Computed values

[PBE] AlIn2Ga3N6 [C2/m] (remark: doubtful): average ε∞ = 8.774, isotropically averaged refractive index n(λ → ∞) = 2.962
[PBEsol] ordered BeZn1.5Cd0.5Te3 [P1]: average ε∞ = 8.525, isotropically averaged refractive index n(λ → ∞) = 2.920
[PBEsol] Cs2LiAgCl4 [P4mm]: average ε∞ = 3.036, isotropically averaged refractive index n(λ → ∞) = 1.742, extraordinary minus ordinary refractive index = -0.034
[LDA] ordered Sc0.5Al0.5N [Pmmn] (remark: doubtful): average ε∞ = 8.126, isotropically averaged refractive index n(λ → ∞) = 2.851
[LDA] YAlO3 (yttrium monoaluminate) [R-3c]: average ε∞ = 4.257, isotropically averaged refractive index n(λ → ∞) = 2.063, extraordinary minus ordinary refractive index = -0.048 [experiment: YAlO3 (Pnma): refractive index = 1.95, size of the birefringence = 0.017 (single crystal, at 589 nm); YAlO3 (orthorhombic distorted perovskite (Pbnm), Pnma): electronic permittivity = 3.677 (single crystal, along a, 300 K, spectroscopic ellipsometry)]
[PBEsol] LiAg3Cl4 [Pm-3m]: average ε∞ = 4.861, isotropically averaged refractive index n(λ → ∞) = 2.205, extraordinary minus ordinary refractive index = 0.000
[r2SCAN] BeZnCdTe3 [Cc]: average ε∞ = 7.483, isotropically averaged refractive index n(λ → ∞) = 2.736
[PBE] ordered Zr0.5Ti0.5O2 [I-4m2]: average ε∞ = 5.592
[PBEsol] CaAl2SnO6 [R-3]: average ε∞ = 3.214, isotropically averaged refractive index n(λ → ∞) = 1.793, extraordinary minus ordinary refractive index = -0.118
[r2SCAN] KTlO [C2/m]: average ε∞ = 4.619, isotropically averaged refractive index n(λ → ∞) = 2.149
[PBEsol] ordered Al0.75Ga0.25P0.75As0.25 [Cm]: average ε∞ = 9.207, isotropically averaged refractive index n(λ → ∞) = 3.034
[PBE] Li8SiGeO8 [Amm2]: average ε∞ = 2.850, isotropically averaged refractive index n(λ → ∞) = 1.688
[PBE] NaLiZrMoO6 [R3]: average ε∞ = 5.483, isotropically averaged refractive index n(λ → ∞) = 2.342, extraordinary minus ordinary refractive index = -0.024
[PBE] zincblende magnesium selenide: average ε∞ = 4.645, isotropically averaged refractive index n(λ → ∞) = 2.155, extraordinary minus ordinary refractive index = 0.000 [experiment: MgSe (phase not stated): refractive index = 2.44 (at 589 nm); MgSe (rock salt, Fm-3m): electronic permittivity = 5.9]
[LDA] ordered Cs0.5K0.5HF2 [I422]: average ε∞ = 2.056, isotropically averaged refractive index n(λ → ∞) = 1.434, extraordinary minus ordinary refractive index = -0.011
[PBEsol] ordered CuIn0.5Al0.5O2 [C2/m] (remark: doubtful): average ε∞ = 5.493, isotropically averaged refractive index n(λ → ∞) = 2.344
[PBEsol] high-temperature clinoenstatite (magnesium metasilicate) [C2/c]: average ε∞ = 2.824, isotropically averaged refractive index n(λ → ∞) = 1.681 [experiment: MgSiO3 (Pbca): electronic permittivity = 2.76 (along a, 60 K, polarised infrared reflectance); MgSiO3 (clinoenstatite): refractive index = 1.66 (at 589 nm, single listed index)]
[PBE] ScAlO3 [R32]: average ε∞ = 4.128
[PBEsol] MgSnPbBr6 [P312]: average ε∞ = 5.254, isotropically averaged refractive index n(λ → ∞) = 2.292
[r2SCAN] ordered KBr0.5Cl0.5 [P4/mmm]: average ε∞ = 2.344, isotropically averaged refractive index n(λ → ∞) = 1.531, extraordinary minus ordinary refractive index = -0.003
[PBEsol] WTeMo2O12 [Cm] (remark: doubtful): average ε∞ = 5.967, isotropically averaged refractive index n(λ → ∞) = 2.443
[PBEsol] InGa3AlBP6 [P1] (remark: doubtful): average ε∞ = 10.82, isotropically averaged refractive index n(λ → ∞) = 3.289
[PBE+D3(BJ)] HfS3 (hafnium trisulphide) [P2_1/m] (remark: doubtful): average ε∞ = 7.764, isotropically averaged refractive index n(λ → ∞) = 2.787
[PBEsol] B1 lithium hydride: average ε∞ = 4.727, isotropically averaged refractive index n(λ → ∞) = 2.174, extraordinary minus ordinary refractive index = 0.000 [experiment: electronic permittivity = 3.6 (table mostly at 300 K), refractive index = 1.9847 (at 589.2 nm, 298 K, prism refraction)]
[r2SCAN] In2GaAl3N6 [P31m]: average ε∞ = 5.263, isotropically averaged refractive index n(λ → ∞) = 2.294
[PBEsol] Cd3F2Br4 [I4/mmm]: average ε∞ = 3.366, isotropically averaged refractive index n(λ → ∞) = 1.835
[PBE+D3(BJ)] CdI2-type magnesium dibromide [P-3m1]: average ε∞ = 3.433, isotropically averaged refractive index n(λ → ∞) = 1.853, extraordinary minus ordinary refractive index = -0.092
[PBEsol] CdHgPI [Pmm2] (remark: doubtful): average ε∞ = 8.561, isotropically averaged refractive index n(λ → ∞) = 2.926
[PBEsol] alpha-gallia: average ε∞ = 4.376, isotropically averaged refractive index n(λ → ∞) = 2.092, extraordinary minus ordinary refractive index = -0.030 [experiment: electronic permittivity = 3.69 (α, corundum); Ga2O3 (R-3c): refractive index = 2.01 (film, 269 nm, at 633 nm, spectroscopic ellipsometry)]
[PBE] ordered GaTe0.5S0.5 [Pmn2_1] (remark: doubtful): average ε∞ = 9.337, isotropically averaged refractive index n(λ → ∞) = 3.056
[r2SCAN+D4] Cs6TeSF2 [Fm-3m]: average ε∞ = 3.565
[PBEsol] Pb3Zr2TiO9 [P3m1]: average ε∞ = 6.618, isotropically averaged refractive index n(λ → ∞) = 2.573, extraordinary minus ordinary refractive index = -0.088